InGaAl2O6 in R3 by PBEsol → formation enthalpy -2.43 eV atom⁻¹
AlGa5Se6, two-dimensional crystal, +1.5% biaxial strain in its plane by PBE (remark: doubtful) → electron affinity χ 4.09 eV
rock-salt barium telluride, +3.6% uniaxial strain along [001] by HSE06 → calculated electronic band gap 2.00 eV
silver orthovanadate in P-1, +3% biaxial strain in the (001) plane by PET-OMAD-S (machine-learned potential) → mean atomic volume 14.4 Å3/atom [measured: unstrained Ag3VO4 (C2/c): volume 14.58 Å³/atom (100 K, diffraction)]
Hf3TiCN3 in P4mm by rSCAN → calculated electronic band gap 0.00 eV
NbTiMo2 in Fm-3m by PET-MAD-S 1.6 (machine-learned potential) → polycrystalline longitudinal sound velocity 4.899 km/s, speed of sound (shear waves, polycrystal) 2.165 km/s, Debye temperature from elastic constants 285.7 K
YLuTa2O8 in C2, +1% uniaxial strain along [010] by mBJ → calculated direct band gap 5.452 eV
half-Heusler titanium nickel tin, +0.75% biaxial strain in the (001) plane by GW (G0W0 from PBE) → calculated electronic band gap 0.65 eV
ordered TiCl1.5Br1.5, two-dimensional crystal, +0.5% biaxial strain in its plane by HSE06 → maximum atom-resolved spin moment 0.907 μ_B
ordered CuGa0.5Al0.5O2 in P2/m by MACE-MPA-0 (machine-learned potential) (remark: without LO-TO splitting) → highest optical phonon frequency at Γ 670 cm^-1
ordered Sc0.5Al0.5N in R-3m, +0.5% biaxial strain in the (10-10) plane by rev-vdW-DF2 (remark: doubtful) → CBM effective mass 0.37 m₀
ordered Si2.5Ge0.5C2 in P3m1, at 16 GPa by GFN1-xTB (tight binding) → DOS within ~0.2 eV of E_F 0.107 states/eV per atom
Cu2HgO4 in I41/amd by SevenNet-0 (machine-learned potential) → c44 17.45 GPa, isotropic Poisson ratio (VRH) 0.360, polycrystalline longitudinal sound velocity 3.083 km/s, speed of sound (shear waves, polycrystal) 1.443 km/s, Debye temperature from elastic constants 207.4 K
A-type Pr2O3 in P-3m1, +1% biaxial strain in the (10-10) plane by PBE → c 6.068 Å, calculated density 7.099 g/cm^3, avg. NN distance r_NN 2.366 Å, shortest Pr–neighbor distance in the first coordination shell 2.307 Å, maximum first-shell Pr–neighbour separation r_max 2.696 Å, strain perpendicular to the (10-10) plane -1.115 % [measured: unstrained Pr2O3 (hexagonal La2O3 type, P-3m1): a = 3.851, c = 5.996 Å; unstrained Pr2O3 (hexagonal, P-3m1): density 7.07 g/cm³ (printed as relative density)]
ordered In0.5Ga0.5Sb0.5As0.5 in R3m by PBE+D3(BJ) → mean atomic volume 28.9 Å3/atom
ordered AlTe0.25Se0.25S0.5 in Pm by LDA → bulk modulus B_0 34 GPa
MgSnO2 in P4mm, at 2 GPa by HSE06@PBE → calculated electronic band gap 1.88 eV
ordered W0.5Mo0.5 in Ama2, +2.4% uniaxial strain along [010] by r²SCAN → DOS within ~0.2 eV of E_F 0.392 states/eV per atom, energy relative to the unstrained structure 7.428 meV atom⁻¹, uniaxial normal stress (compression negative) 6.263 GPa
ordered Ga0.5Al0.5P0.5Sb0.5 in Pmm2 by PBEsol → min. optical phonon freq. at Γ (imag. as negative) 72.46 cm^-1
ordered W0.75Mo0.25Fe2 in P3m1, +2% biaxial strain in the (10-10) plane, other dimensions held by SevenNet-0 (machine-learned potential) → energy relative to the unstrained structure 16.45 meV atom⁻¹, mean in-plane normal stress in the tension-positive convention 9.990 GPa
HfVO4 in P21 by r²SCAN (remark: doubtful: the gap is so narrow that the bands may be inverted) → CBM effective mass 4.22 m₀
CuC2N2Te2, two-dimensional crystal by LDA → avg. NN distance r_NN 1.502 Å, height difference Δz between the highest and lowest atoms 4.519 Å, lattice parameter a 3.339 Å, unit cell dimension b 11.25 Å
Ta2VN3 in P-6, -1.5% biaxial strain in the (0001) plane by LDA → lattice parameter a 4.981 Å, c 2.821 Å, calculated density 12.46 g/cm^3, avg. NN distance r_NN 2.021 Å, shortest V–neighbor distance in the first coordination shell 2.045 Å, maximum first-shell V–neighbour separation r_max 2.045 Å
Pb2HfSnO6 in P4mm, +1% biaxial strain in the (001) plane, other dimensions held by PBEsol → energy relative to the unstrained structure 2.568 meV atom⁻¹, mean in-plane normal stress in the tension-positive convention 3.301 GPa